Calculated properties

We ran r²SCAN+rVV10 on tetragonal BaPd$_2$Sb$_2$ (space group I4/mmm) and found that its V/N is 24.6 A^3/atom.
When trigonal Ge$_3$Te$_2$Se (space group P-3m1) is calculated with r²SCAN+rVV10, the V/N is 24.7 A^3/atom.
We ran r²SCAN on orthorhombic Dy$_2$Pd$_2$Si$_3$ (space group Cmcm) and found that its V/N is 17.9 A^3/atom.
We ran LDA on orthorhombic Nb$_3$N (space group Pnma) and found that its V/N is 14.5 A^3/atom.
We ran r²SCAN on Hf4AlC3 (space group P63/mmc) and found that its V/N is 14.6 A^3/atom.
We ran r²SCAN on Ca2Pt7InAs3 (space group I-4m2) and found that its V/N is 18.4 A^3/atom.
When orthorhombic YGeSi (space group Cmcm) is calculated with r²SCAN, the V/N is 20.9 A^3/atom.
When monoclinic FeRe$_2$O$_8$ (space group C2/m) is calculated with r²SCAN, the V/N is 16.1 A^3/atom.
We ran r²SCAN on orthorhombic Rh$_5$Sn$_3$ (space group Pbam) and found that its V/N is 16.0 A^3/atom.
We ran r²SCAN on MgSiO$_3$ post-perovskite and found that its V/N is 8.1 A^3/atom. In experiments on MgSiO3 (Pbca), the volume is 10.42 Å³/atom (diffraction).
We ran r²SCAN+rVV10 on cubic Mg$_3$CdSe$_4$ (space group P-43m) and found that its V/N is 26.5 A^3/atom.
When monoclinic Li$_3$Ni$_4$SbO$_8$ (space group C2/m) is calculated with r²SCAN+U, the V/N is 9.4 A^3/atom.
We ran r²SCAN on tetragonal MgInGaS$_4$ (space group P4$_1$22) and found that its V/N is 20.5 A^3/atom.
When orthorhombic TaNbW$_2$ (space group Immm) is calculated with r²SCAN, the V/N is 16.7 A^3/atom.
When PbPt2Te3 (space group P-3m1) is calculated with r²SCAN+rVV10, the V/N is 25.8 A^3/atom.
When tetragonal KAgSe (space group P4/nmm) is calculated with r²SCAN+rVV10, the V/N is 25.4 A^3/atom. In the lab, KAgSe (P4/nmm) shows a volume of 25.84 Å³/atom (diffraction).
When InSn2Br5 (space group I4/mcm) is calculated with r²SCAN, the V/N is 32.2 A^3/atom.
We ran r²SCAN+rVV10 on tetragonal NOClF$_4$ (space group I4cm) and found that its V/N is 13.7 A^3/atom.
When orthorhombic PtGeSb (space group Pbca) is calculated with r²SCAN, the V/N is 20.3 A^3/atom.
We ran rev-vdW-DF2 on orthorhombic AgCuSe$_4$ (space group P2$_1$2$_1$2$_1$) and found that its V/N is 22.6 A^3/atom.
We ran r²SCAN on NbPt2Cu (space group Pmmn) and found that its V/N is 14.9 A^3/atom.
We ran r²SCAN on TmFe3Si2 (space group Pmmn) and found that its V/N is 14.3 A^3/atom.
We ran r²SCAN on tetragonal ThUCu$_4$Si$_4$ (space group P4/mmm) and found that its V/N is 16.2 A^3/atom.
When orthorhombic PrO(NO$_3$) (space group Pcca) is calculated with r²SCAN+D4, the V/N is 12.6 A^3/atom.